Computed values

r2SCAN gives Cu2AlInO4 (No. 10) a calculated bandgap energy of 1.4 eV.
HISS predicts that a ScCuSe2(11-20) slab (No. 156) (11.7 Å film) has a calculated bandgap energy of 2.4 eV.
LDA predicts that a neutral germanium interstitial in Ca3In4Ge2 (No. 157) (27-atom cell, from the pure elements) (remark: doubtful: it includes the strain energy of another functional's geometry) has an E_form of 1.3 eV.
PBEsol gives neutral nickel on the cobalt site in Fe5Co2Ni (No. 139) (32-atom cell) an average DOS within approximately ±0.4 eV of the Fermi level of 0.943 states/eV per atom, a spin polarisation near the Fermi level of -55.40 %, a total spin magnetic moment of the cell of 68.12 μ_B and a largest on-site spin moment of 2.699 μ_B.
HSE06 predicts that a SrLaGaO4(100) slab (No. 107) (7.7 Å film) has an average distance from each atom to its closest neighbor of 2.097 Å, a slab thickness d between the centres of the outermost atoms of 6.173 Å and a minimum distance between any two atoms of 1.889 Å.
LDA predicts that NiCuIn4 (No. 123) has an average DOS within approximately ±0.2 eV of the Fermi level of 0.361 states/eV per atom.
r2SCAN gives a Ti5Nb2(001) slab (No. 15) (10.7 Å film) (remark: doubtful: the cells may differ in a second way, such as a distortion that only some of them made, so their differences needn't come from the stated change) a slab thickness d between the centres of the outermost atoms of 10.12 Å.
HSE06 predicts that a neutral Nb vacancy in NbMo7 (R-3m) (32-atom cell) has an average DOS within approximately ±0.4 eV of the Fermi level of 0.458 states/eV per atom.
HSE06 gives a neutral hafnium interstitial in HfZrSn2S8 (No. 119) (24-atom cell) a maximum host-atom displacement Δr_max of 0.968 Å.
HSE06 gives a LaVO4(001) slab (No. 88) (11.9 Å film) a calculated bandgap energy of 4.6 eV. As measured, bulk LaVO4 (monoclinic monazite, P21/c) has a band gap of 3.4 eV (powder, 300 K, diffuse reflectance).
r2SCAN+rVV10 gives the (100) surface of BaLaSi2 (Cmcm) (9.1 Å film) a calculated bandgap energy of 0.0 eV.
PET-OMAD-S (machine-learned potential) gives a neutral N interstitial in Ir (C2/m) (27-atom cell, from the pure elements) an E_form of 3.3 eV.
rigid-ion Morse (force field) gives ZrGe2O6 (No. 162) an isotropic shear modulus μ (Hill approximation) of 150.5 GPa, a Hill-averaged Young's modulus of 379.8 GPa, a stiffness matrix element C11 of 485.9 GPa, a stiffness matrix element C12 of 173.4 GPa, a stiffness matrix element C13 of 175.7 GPa and a stiffness matrix element C33 of 385.2 GPa.
HSE06+D3 gives a sheet of AgNCO (P21/m) (1 layer) an electron affinity χ of 3.4 eV.
r2SCAN+rVV10 predicts that Ni substituting for As in AsNbO4 (P-1) (1 in 6) (remark: doubtful: this method may have relaxed the cell to another structure than the given one) has a substitutional energy of 2.3 eV.
r2SCAN predicts that the (110) surface of ZrTiCoPd (P4mm) (4.2 Å film) has an electron work function of 3.8 eV.
LDA predicts that a Pd2Te2SeS(100) slab (No. 4) (12.2 Å film) has an average DOS within approximately ±0.2 eV of the Fermi level of 0.441 states/eV per atom.
PBEsol gives the (010) surface of BaAu2GeTe4 (I222) (4.0 Å film) an ionization potential of 5.2 eV.
PBEsol gives a neutral nickel-site vacancy (site 3 of 5) in TaNi14Ga (No. 123) (32-atom cell) an average DOS within approximately ±0.4 eV of the Fermi level of 1.334 states/eV per atom, a spin polarisation near the Fermi level of -36.96 %, a total spin magnetic moment of the cell of 9.034 μ_B and a largest on-site spin moment of 0.724 μ_B.
WC predicts that a MgCdZn4O6(100) slab (No. 12) (13.0 Å film) has a calculated lowest direct band-gap energy E_dir of 0.939 eV.
v2-sregTM gives MnAl2 (No. 70) an average DOS within approximately ±0.4 eV of the Fermi level of 0.601 states/eV per atom, a spin polarisation near the Fermi level of -59.14 % and a largest on-site spin moment of 1.287 μ_B.
HSE06 gives a CdZn3S4(010) slab (No. 8) (7.7 Å film) a specific surface energy of 0.4 J m-2.
rev-vdW-DF2 gives a slab model of the (110) surface of Ru4RhAl5 (about 9 Å thick ({310} on the underlying cubic axes), with Ga for the outermost Al) an average DOS within approximately ±0.2 eV of the Fermi level of 0.867 states/eV per atom.
HSE06 predicts that GdPd2SiGe (Cmcm) has a cell volume per atom of 18 Å^3/atom.
r2SCAN+D3(BJ) predicts that CuAsSe2 (Pnma) has a cell volume per atom of 22 Å^3/atom.
PBEsol predicts that Ni substituting for Co (12-fold site) in Ti4Co7Ge3Si3 (R3m) (1 in 14) has a substitutional energy of 0.1 eV.
r2SCAN predicts that a neutral tungsten-site vacancy (15-fold site) in V8W5 (No. 166) (52-atom cell) has a mean outward relaxation of the nearest neighbours around the defect of 0.013 Å and a maximum host-atom displacement Δr_max of 0.115 Å.
r2SCAN gives a copper-on-rhodium substitution in MoIr2Rh (No. 63) (1 in 8) a substitutional energy of 1.1 eV.
rVV10 gives Sb2SeTe2 (No. 11) (remark: without LO-TO splitting) a highest-frequency Γ mode without LO–TO splitting of 169 1/cm. In the lab, Sb2SeTe2 (rhombohedral tetradymite-type, R-3m) shows a highest zone-centre phonon of 168 cm⁻¹ (300 K, polarised micro-Raman).
r2SCAN+rVV10 predicts that Sb substituting for Ge in alpha-cristobalite GeO2 (P41212) (1 in 8) has a total spin magnetic moment of the cell of 1 μ_B and a largest on-site spin moment of 0.224 μ_B.
r2SCAN+D3(BJ)-ATM predicts that a tantalum-on-niobium substitution in Sr3Nb2O7 (No. 139) (1 in 4) has an average DOS within approximately ±0.4 eV of the Fermi level of 0.231 states/eV per atom.
rMS-RPBEl predicts that a neutral indium-site vacancy in ZnInNO (No. 26) (32-atom cell, from the pure elements) (remark: doubtful: it includes the strain energy of another functional's geometry) has an E_form of 4.8 eV.